DFT results

Experiment gives CuAu (P4/mmm) a formation enthalpy of -18 kJ/mol (at 320 K, by liquid tin solution calorimetry). PBEsol predicts that L10 CuAu (P4/mmm) has a ΔE_f of -0.06 eV/atom. r²SCAN+rVV10 gives orthorhombic CsHgScS3 (Cmcm) a net magnetization of 0.00 μ_B/atom. r²SCAN, for the best-conducting or the mean polarisation predicts that monoclinic ScZr3S6 (C2/m) (remark: above a zero of ε1 at 1.86 eV that is too damped to count) has a lowest plasmon energy for the most conductive or the average polarisation of 19.95 eV. r2SCAN predicts that rhombohedral AuScTe (R-3m) has a volume per atom of 28.3 A^3/atom.